First-principles data

With PBEsol, we obtain for Pt10CoNi (P2/m) (remark: not the ground state) an electronic density of states near the Fermi level (within about 0.4 eV) of 1.217 states/eV per atom, a spin polarization around the Fermi energy of -19.44 % and a largest atomic spin magnetic moment of 2.041 Bohr magnetons.
Calculations on trigonal ScLi₃As₂ (P-3m1) with SevenNet-l3i5 (machine-learned potential) yield a ΔEf of -0.90 eV/atom.
Measurements on unstrained PbCsBr3 (Pnma) find a volume of 39.83 Å³/atom (diffraction). With PET-OMat-S (machine-learned potential), we obtain for orthorhombic PbCsBr₃ (Cmcm) (+1% [100] uniaxial strain) a volume per atom of 40.9 A^3/atom.
Calculations on TiIn2AlO6 (R3) (-2% biaxial strain in the (0001) plane) with PBEsol yield an electronic density of states near the Fermi level (within about 0.2 eV) of 0.435 states/eV per atom, a spin polarization around the Fermi energy of 85.74 %, a largest atomic spin magnetic moment of 0.592 Bohr magnetons, an elastic strain energy of 10.18 meV/atom and a direction-averaged in-plane stress σip (positive for tension) of -7.162 GPa.
Calculations on rhombohedral VZrRuN₂ (R3m) with PET-OMat-S (machine-learned potential) yield a volume per atom of 11.8 A^3/atom.
Calculations on tetragonal HgPb₄STe₄ (I4mm) with r²SCAN yield a volume per atom of 32.5 A^3/atom.
Calculations on NbSn4 (I-42m) (on the lattice of VSn4) with PBEsol yield an avg. NN distance rNN of 2.745 Å and a ⟨d⟩ from the Nb site to its 8 NNs of 2.756 Å.
With SevenNet-l3i5 (machine-learned potential), we obtain for wolframite-type MoNiO₄ a volume per atom of 11.1 A^3/atom.
Calculations on tetragonal AlFeSc₂C (P4/mmm) with MACE-MPA-0 (machine-learned potential) yield a Hill-averaged shear modulus GH of 70.00 GPa, an aggregate Young's modulus Y (VRH) of 172.3 GPa, an elastic stiffness constant C11 of 227.2 GPa, an elastic stiffness constant C12 of 40.58 GPa, an elastic stiffness constant C13 of 49.29 GPa and an elastic stiffness constant C33 of 226.6 GPa.
With r²SCAN, we obtain for wurtzite-stannite Cu2CdGeS4 (Pmn21) (+0.8% uniaxial strain along [001]) a hole conductivity effective mass (directional harmonic mean) of 0.478 m_e, an elastic strain energy of 0.439 meV/atom and an applied uniaxial stress (σ > 0 for tension) of 0.955 GPa.
Calculations on LaZnSi2 (P21/m) (+1.5% uniaxial strain along [100], other dimensions held) with r²SCAN yield an electronic density of states near the Fermi level (within about 0.2 eV) of 0.330 states/eV per atom, an elastic strain energy of 1.401 meV/atom and an applied uniaxial stress (σ > 0 for tension) of 1.613 GPa.
Calculations on rhombohedral NbCrO₃ (R-3c) with LDA yield a calculated energy gap of 0.00 eV.
With HSE06, we obtain for CaScIn6 (P4/mmm) a calculated energy gap of 0.00 eV.
With PET-OMat-S (machine-learned potential), we obtain for rhombohedral Ni₆Nb₇ (R-3m) (under 10 GPa) a volume per atom of 13.9 A^3/atom.
With rev-vdW-DF2, we obtain for cubic AuCs (Pm-3m) (under 2 GPa) an electron band mass of 0.23 m_e.
With PET-OMAD-S (machine-learned potential), we obtain for cubic Cu₄IrW (F-43m) a ΔEf of 0.09 eV/atom.
Calculations on monoclinic PtCo₂ (C2/m) (ferromagnetic order) with LDA yield a magnetic moment per atom of 1.22 Bohr magnetons per atom.
Calculations on LiZnBN2 (I-4m2) with PBEsol yield a frequency of the lowest Γ-point optical mode (negative values denote imaginary frequencies) of 205.6 cm-1, a mean high-frequency relative permittivity of 3.880, a mean long-wavelength refractive index of 1.970 and a ne − no of 0.281.
Calculations on C3H3BrO2 (Cmc21) with vdW-DF-C09 (remark: doubtful) yield a hole conductivity effective mass (directional harmonic mean) of 7.321 m_e.
With MACE-MPA-0+D3(BJ) (machine-learned potential), we obtain for monoclinic ordered Sc₀.₃₇₅Ga₀.₁₂₅Al₀.₅N (Cm) a frequency of the lowest Γ-point optical mode (negative values denote imaginary frequencies) of 110.9 cm-1.
Calculations on tetragonal GaZn₃Au₄Ba₂ (P-4m2) with PBEsol yield a ΔEf of -0.50 eV/atom.
With r2SCAN+rVV10, we obtain for trigonal MoRu₂AlN₄ (P3m1) (same cell size and shape as CrRu₂MoN₄) a calculated energy gap of 0.00 eV.
Calculations on orthorhombic ordered ZnS₀.₅Se₀.₂₅Te₀.₂₅ (Aem2) with r²SCAN yield a ΔEf of -0.81 eV/atom.
With PET-OMat-S (machine-learned potential), we obtain for YRu3Ni2 (P6/mmm) a volume per atom of 15.6 A^3/atom.
Calculations on orthorhombic ordered AuAl₀.₅Ga₀.₅Se₂ (I222) with rev-vdW-DF2 yield a volume per atom of 24.3 A^3/atom.
With PBEsol, we obtain for tetragonal WO₂ (I4₁/amd) an electronic density of states near the Fermi level (within about 0.2 eV) of 0.278 states/eV per atom and a relative energy (rutile phase = 0) of 109.5 meV/atom.
With MS1, we obtain for cubic AlMn (Pm-3m) (biaxial ε∥ = +1.6%, (001) plane) a magnetic moment per atom of 1.28 Bohr magnetons per atom.
With HSE06, we obtain for tetragonal Y₂MgSe₄ (I-4) a calculated minimum vertical band gap of 3.480 eV, a Hill-averaged shear modulus GH of 4.50 GPa, an aggregate Young's modulus Y (VRH) of 12.54 GPa, an elastic stiffness constant C11 of 20.52 GPa, an elastic stiffness constant C12 of 19.48 GPa and an elastic stiffness constant C13 of 16.98 GPa.
Calculations on orthorhombic ordered Ga₀.₅In₀.₅P₀.₇₅As₀.₂₅ (Cmm2) (Cmm2 ordering) with HSE06 yield a volume per atom of 23.6 A^3/atom.
Calculations on cubic ZnRu₂Mo (Fm-3m) with vdW-DF3-opt1 yield a calculated energy gap of 0.00 eV.
Experimentally, unstrained Bi2Te3 (tetradymite, R-3m) has an electron mass of 0.58 m_e (density-of-states). With HLE17, we obtain for rhombohedral Bi2Te3 (R-3m) (+2.4% uniaxial strain along [0001], other dimensions held) an electron band mass of 0.15 m_e.
With PBEsol, we obtain for orthorhombic Cu₂AlRh (Pmm2) (biaxial ε∥ = -3%, (001) plane) an electronic density of states near the Fermi level (within about 0.2 eV) of 0.402 states/eV per atom, an elastic strain energy of 21.98 meV/atom and a direction-averaged in-plane stress σip (positive for tension) of -9.485 GPa.